Calculated properties

* sulvanite Cu3NbS4 in P-43m: r²SCAN V/N 20.6 A^3/atom; vs lab value: volume 20.80 Å³/atom (294 K, diffraction)
* ordered Sn$_{0.5}$Ge$_{0.5}$O$_{2}$ in P2$_{1}$/c: rigid-ion Morse (force field) V/N 10.6 A^3/atom
* Li2YTe2F in Cmmm: MACE-MPA-0 (machine-learned potential) V/N 28.0 A^3/atom
* wurtzite CdS: MACE-MPA-0 (machine-learned potential) V/N 26.3 A^3/atom; vs lab value: volume 25.12 Å³/atom (diffraction)
* TiHfLaKO$_{6}$ in F$\bar{4}$3m, at p = 4 GPa: r²SCAN V/N 12.5 A^3/atom
* As3SbSe3Te3 in Pm: r2SCAN+rVV10 V/N 27.4 A^3/atom
* Ta$_{5}$ZrC$_{6}$ in P2/m, ε$_{biax}$ = -2% in the (001) plane: PET-OMAD-S (machine-learned potential) V/N 11.0 A^3/atom
* Sc4CuAgAl2 in P4/mmm, +2% biaxial strain in the (001) plane: LDA V/N 18.3 A^3/atom
* NbPtTe4 in P2/m: r2SCAN+D3(BJ) V/N 27.0 A^3/atom
* Hf4ZrS2Se8 in P-3m1, at 4.5 GPa: PET-OMAD-S+D3(BJ) (machine-learned potential) V/N 20.4 A^3/atom
* ZnNiO$_{2}$ in Cm: GGA-PBEsol (remark: not the ground state) V/N 11.3 A^3/atom
* RuVN in I$\bar{4}$m2: r²SCAN V/N 10.8 A^3/atom
* cubic Cs3AlF6 in Fm-3m, +1% uniaxial strain along [111]: r²SCAN V/N 19.9 A^3/atom; vs lab value: unstrained Cs3AlF6 (Fm-3m): volume 20.26 Å³/atom (diffraction)
* Ba8Pb2AsP in Amm2: MACE-MPA-0 (machine-learned potential) V/N 42.2 A^3/atom
* D03 AlFe$_{3}$, at p = 12 GPa: MACE-MPA-0 (machine-learned potential) V/N 11.3 A^3/atom
* TaSi2 in I4/mmm: r²SCAN V/N 14.5 A^3/atom; vs lab value: TaSi2 (P6422): volume 14.47 Å³/atom (diffraction)
* simple cubic Ge: LDA V/N 18.5 A^3/atom; vs lab value: Ge (Fd-3m): volume 22.64 Å³/atom (298 K, diffraction)
* NiCo$_{2}$Si$_{6}$ in P$\bar{3}$m1: r²SCAN V/N 12.6 A^3/atom
* Ge$_{3}$N$_{4}$ in I$\bar{4}$3d: r²SCAN V/N 11.3 A^3/atom
* TiZrPb$_{2}$O$_{6}$ in Pmm2, ε$_{biax}$ = +2% in the (010) plane: PET-OMAD-S+D3(BJ) (machine-learned potential) V/N 13.5 A^3/atom
* BaPbH6 in R-3m, at 12 GPa: WC V/N 10.5 A^3/atom
* VTaN$_{2}$ in P3m1: GGA-PBE V/N 12.0 A^3/atom
* Pb$_{3}$Ge$_{8}$C in Pm: revTPSS V/N 24.8 A^3/atom
* rock-salt AgF in Fm-3m, +2.4% uniaxial strain along [001]: optB88-vdW V/N 15.6 A^3/atom; vs lab value: unstrained AgF (Fm-3m): volume 14.89 Å³/atom (diffraction)